r2SCAN predicts that NiCoFeHf in Pmm2 has a calculated band gap Eg of 0.00 eV.

PBE predicts that TlSr in Pm3̄m ((001) in-plane biaxial strain of +2.4%) (remark: doubtful) has an E_strain of 6.872 meV per atom.

PBEsol predicts that TiCaCl₅ in C2/c has a largest atomic spin magnetic moment of 0.760 μ_B.

r2SCAN predicts that a sheet of Sn2BiNbO6 (+0.8% biaxial strain in its plane) has a calculated smallest direct gap of 3.127 eV.

PBE predicts that AlRuLi₂ in F4̄3m has a lowest ω_opt(Γ) (< 0 if imaginary) of 243.6 cm⁻¹.

PBE+U gives Be₂Cd₃S₅ in R3m a directionally averaged hole effective mass (harmonic mean) of 0.477 m0.

PBE predicts that MoTa₂CN₂ in Amm2 has a formation energy from the elements of -0.76 eV atom⁻¹.

PBEsol gives a sheet of VCrBr6 (on the lattice of VCrCl6) a magnetic moment per atom of 0.62 μB/atom.

PBEsol gives NbTaCN in Pm (biaxially strained by +2% in the (001) plane, cell otherwise fixed) a mean nearest-neighbour distance of 2.252 Å, a shortest Nb–neighbor distance in the first coordination shell of 2.257 Å and a longest Nb bond length in the first coordination shell of 2.300 Å.

PBE0@PBE predicts that PtSnS₄ in C2/m ((100) in-plane biaxial strain of +2%) has a calculated smallest direct gap of 2.402 eV.

PBEsol predicts that Ga4PAs3 in Amm2 (+1.5% biaxial strain in the (001) plane) has a directionally averaged hole effective mass (harmonic mean) of 0.082 m0, an E_strain of 3.611 meV per atom and a mean biaxial stress (tension positive) of 1.721 GPa.

LDA gives TeBr₂ (tellurium(II) bromide) in P4₂/mnm (under 2 GPa pressure) a directionally averaged hole effective mass (harmonic mean) of 0.337 m0.

PBE predicts that CsTlCl₃ (cesium thallium trichloride) in Pm3̄m has a DOS near EF (about ±0.2 eV) of 0.214 states/eV per atom.

PBEsol predicts that PbFe2SnO6 in R3 (+2.25% shear strain between [1-100] and [11-20]) has a calculated smallest direct gap of 0.508 eV.

HSE06@PBE predicts that MoO2Br2 in Cc (+3% shear strain between [001] and [010]) has a calculated smallest direct gap of 2.314 eV.

PBE gives Cs2LiBiCl6 in Fm-3m (at 4 GPa) a calculated band gap Eg of 3.56 eV.

LDA gives AlZnScO₄ in R3m (biaxially strained by +1.5% in the (0001) plane, cell otherwise fixed) (remark: doubtful) a directionally averaged hole effective mass (harmonic mean) of 1.701 m0.

PBEsol gives TaGaSi₂ in R3m (under 8 GPa pressure) a DOS near EF (about ±0.2 eV) of 0.530 states/eV per atom and an avg. Fermi velocity vF of 3.977 10⁵ m/s.

PBE gives Ga2AlN3 in R3 (+2.4% biaxial strain in the (0001) plane) an εzz (z normal to the (0001) plane) of -1.121 %.

PBE+D3(BJ) predicts that ReMo₂NbS₈ in P6̄m2 (biaxially strained by -1.5% in the (0001) plane, cell otherwise fixed) has a calculated band gap Eg of 0.00 eV.

PBEsol predicts that RhHfGe in P6̄2m ((0001) in-plane biaxial strain of -2%) has a cell volume per atom of 15.8 Å³/atom.

PBEsol predicts that Sn₃Pb₂CaO₉ in P4mm has a cell volume per atom of 13.6 Å³/atom.

PBEsol gives Sn₂NTe in Pmm2 (remark: doubtful) an avg. Fermi velocity vF of 6.930 10⁵ m/s.

LDA predicts that cubic perovskite lead metastannate has a calculated band gap Eg of 1.60 eV. Experiment gives PbSnO3 (Fd-3m) a band gap of 2.8 eV (powder, UV-vis diffuse reflectance).